{"compound": "Cr2O3 (chromia)", "space_group": "R-3c", "system": "(10-10) plane strained biaxially by -1%", "method": "PBEsol", "magnetization M [Bohr magnetons per atom]": 0.00}
{"compound": "Mn2OSe", "space_group": "R-3m", "method": "PBEsol", "magnetization M [Bohr magnetons per atom]": 0.00}
{"compound": "Gd3Ni7P4", "space_group": "C2/m", "method": "PBE+U", "magnetization M [Bohr magnetons per atom]": 1.51}
{"compound": "MnPt5Ni6", "space_group": "P4/mmm", "method": "LDA", "magnetization M [Bohr magnetons per atom]": 0.68}
{"compound": "MgMnTe2", "space_group": "P-4m2", "system": "+1.2% uniaxial deformation along [001]", "method": "r2SCANh", "magnetization M [Bohr magnetons per atom]": 0.00}
{"compound": "ZrCrN2", "space_group": "P-3m1", "method": "PBE", "remark": "not the ground state", "magnetization M [Bohr magnetons per atom]": 0.60}
{"compound": "Sr2VSnS6", "space_group": "P-3m1", "system": "at 3 gigapascals", "method": "PBE", "magnetization M [Bohr magnetons per atom]": 0.10}
{"compound": "MnTe2 (manganese ditelluride)", "space_group": "Pa-3", "system": "(110) plane strained biaxially by +3%", "method": "revPBE", "magnetization M [Bohr magnetons per atom]": 1.12}
{"compound": "Co3Au3Sn2", "space_group": "P-6m2", "system": "(0001) plane strained biaxially by +1.5%", "method": "PW91", "magnetization M [Bohr magnetons per atom]": 0.42}
{"compound": "CoFePdNi5", "space_group": "P4/mmm", "method": "PW91", "magnetization M [Bohr magnetons per atom]": 1.03}
{"compound": "MnNiF4", "space_group": "Cmmm", "method": "PBEsol", "remark": "not the ground state", "magnetization M [Bohr magnetons per atom]": 1.16}
{"compound": "FeCl2", "space_group": "C2/m", "measured": "FeCl2 (R-3m): saturation moment per atom = 1.467 μB (single crystal, in a saturating field, 4.2 K, saturation magnetisation above the metamagnetic transition)", "method": "r2SCAN+rVV10", "remark": "not the ground state", "magnetization M [Bohr magnetons per atom]": 0.00}